Computed values

Crystal, Space group, Case, Functional, Remark, Result, measured
InGa3N3As, "P3m1, no. 156", -, PBE+D3, -, mean density of states in a window of roughly ±0.2 eV centred on E_F 0.118 states/eV per atom, -
In3Al2P3As2, Imm2, -, PET-MAD-S 1.6 (machine-learned potential), -, average volume per atom 24.5 Å³/atom, -
Sr2Co3O5, "C2/m, no. 12", -, PBE+U, -, largest atomic spin magnetic moment 2.600 Bohr magnetons, -
In5AlN6, "Pmm2, no. 25", -, GFN1-xTB (tight binding), -, lowest Γ-point phonon frequency excluding acoustic modes (imaginary reported as negative) 53.46 cm-1, -
InGaAl2As2Sb2, Pm, +2.4% biaxial strain in the (001) plane, DFT-r2SCAN, -, distance from aluminum to the furthest atom in its first coordination sphere 2.663 Å; out-of-plane strain ε_⊥ for the (001) orientation -1.198 %, -
NbW3S8, "P-6m2, no. 187", -1.2% biaxial strain in the (0001) plane, revPBE, "doubtful: the average over energy may be far from the value at the Fermi level itself, and can even change the other way", mean density of states in a window of roughly ±0.4 eV centred on E_F 0.186 states/eV per atom, -
ScYO3, "R3c, no. 161", -0.75% uniaxial strain along [0001], DFT-r2SCAN, -, calculated band gap 5.06 eV, ScYO3 (amorphous): band gap 6.0 eV (film)
Eu3La3Al22, Cm, -, PBE+U, -, largest atomic spin magnetic moment 6.700 Bohr magnetons, -
LaScBr4Cl2, "Pm, no. 6", -, PW91, -, electron effective mass m* 1.89 m₀, -
WMoO6, P6/mmm, -, PBE0@PBE, -, calculated minimum direct band gap 2.475 eV, -
SnGeSi2O8, "P2/m, no. 10", +3% uniaxial strain along [010], DFT-PBE, -, strain energy 9.534 meV per atom; uniaxial stress σ (positive in tension) 10.62 GPa, -
SnGeO2, P4/nmm, -, r2SCAN+rVV10, without LO-TO splitting, highest phonon wavenumber at q = 0 (without LO–TO splitting) 556 cm-1, -
Zn5S2SeTe2, C2221, -, DFT (LDA), -, average volume per atom 22.6 Å³/atom, -
MgPbSe2, "R3m, no. 160", -, PET-MAD-S 1.6 (machine-learned potential), doubtful: the cell is unstable against strain in DFT, second-order elastic constant C11 46.64 GPa; second-order elastic constant C12 30.32 GPa; second-order elastic constant C13 22.75 GPa; second-order elastic constant C33 60.36 GPa; second-order elastic constant C44 -44.56 GPa, -
GdCo2Ge2, "I4/mmm, no. 139", -, DFT-PBE, -, formation energy per atom -0.60 eV/atom, -
stannite Cu2MnSnS4, I-42m, -, DFT-PBE, -, magnetic moment 0.61 μB per atom, "saturation moment per atom 0.5875 μB (in a saturating field, 1.4 K, vibrating-sample magnetometry)"